Simulation summary

compound  symmetry  system  functional  remark  result  experiment
Zr2HfC3  I4/mmm  -  PET-OMAD-S (machine-learned potential)  -  elastic constant C44 114.5 GPa; Poisson's ratio (Hill average) 0.236; longitudinal speed of sound in a polycrystal 6.945 km/s; transverse speed of sound in a polycrystal 4.084 km/s; elastic Debye temperature 579.7 K  -
trigonal GaBPSb  P3m1, No. 156  +3% isotropic strain within the (0001) plane  PBE0@PBE  -  calculated smallest direct gap 1.681 eV  -
cubic Au2S  Pn-3m, No. 224  +1% isotropic strain within the (001) plane  MACE-MPA-0 (machine-learned potential)  -  energy relative to the unstrained cell -0.014 meV/atom; mean in-plane stress, positive in tension 0.008 GPa  -
MgAgAs-type ScAuSn  -  pressure: 1 GPa  GGA-PBEsol  -  lowest optical phonon at the zone centre (negative if imaginary) 155.9 cm⁻¹; mean lattice thermal conductivity at 300 K 11.96 W/(m K); mean lattice thermal conductivity at 300 K with a single isotope of each element 12.09 W/(m K)  ScAuSn (F-43m) at ambient pressure: thermal conductivity 11 W/(m K) (polycrystal, 295 K, less the electrons' part, flash diffusivity with Dulong-Petit heat capacity)
trigonal HfTaCN  P3m1, No. 156  -  r²SCAN  -  resistivity from phonons at 300 K (in the basal plane) 38.62 μΩ cm; resistivity from phonons at 300 K (along c) 19.27 μΩ cm; electron-phonon coupling constant λ 0.408; electrons' mean free path at 300 K 10.22 nm  -
tetragonal MgZn2O3  I-4m2, No. 119  +1.5% strain applied along the [001] axis  GGA-PBEsol  -  longitudinal speed of sound in a polycrystal 6.340 km/s; transverse speed of sound in a polycrystal 2.945 km/s; elastic Debye temperature 433.3 K  -
rock-salt ZrN  -  -  CHGNet 0.3.0 (machine-learned potential)  without LO-TO splitting  highest zone-center phonon frequency 248 cm-1  -
trigonal B3As2Bi  P3m1, No. 156  -  HSE  -  calculated smallest direct gap 1.414 eV  -